Computed values

crystal; space group; system; theory; remark; ω_max(Γ) [cm⁻¹]; measured
TiCo₅Ge₄; P4/mmm; -; PET-OMat-S (machine-learned potential); without LO-TO splitting; 251; -
Co₅Al₃; P3m1; -; PET-OMat-S (machine-learned potential); without LO-TO splitting; 369; -
KCr₂F₇; Cmmm; -; PET-OMat-S (machine-learned potential); "not the ground state; without LO-TO splitting"; 561; -
C₁₇Fe₅PtO₁₆; P1̄; -; rVV10; without LO-TO splitting; 2052; -
Ir4Zn3Si; I4/mmm; -; PBEsol; without LO-TO splitting; 321; -
CO2; Pnma; -; LDA; without LO-TO splitting; 2439; CO2 (alpha-CO2 (cubic), Pa-3): highest zone-centre phonon 2344 cm⁻¹ (film, 65 K, infrared transmission spectroscopy)
C₁₈H₁₀Cl₂N₂O₄; P2₁/c; at a pressure of 4 GPa; r²SCAN+D3(BJ); without LO-TO splitting; 3286; -
Cr3Fe; Pm-3n; -; MEAM (force field); without LO-TO splitting; 387; -
As₃N₅; C2/c; -; PET-MAD-S 1.6 (machine-learned potential); without LO-TO splitting; 1237; -
NbRuCoAl; Pmmm; -; HSEsol; without LO-TO splitting; 355; -
CoGaAl₂; Cmcm; -; PBEsol; without LO-TO splitting; 408; -
La4TiAsTe2; P2/m; -; MACE-MPA-0 (machine-learned potential); without LO-TO splitting; 147; -
CaGa₂Se₂Te₂; Cccm; -; HISS; without LO-TO splitting; 282; -
NaAg₃HfO₄; P4̄3m; -; MACE-MPA-0 (machine-learned potential); without LO-TO splitting; 589; -
C12H8AgN5O3; C2; at 4 GPa; r²SCAN+D3(BJ); without LO-TO splitting; 3270; -
PdAu₅Ag₄; Cmmm; -; PET-OMat-S (machine-learned potential); without LO-TO splitting; 160; -